1. SnGaKSe4 (space group I222, no. 23): optB88-vdW mean atomic volume 31 Å³/atom
2. Cd6Yb (space group I23, no. 197): DFT (PBE) mean atomic volume 24 Å³/atom; vs measured: volume 22.76 Å³/atom (diffraction)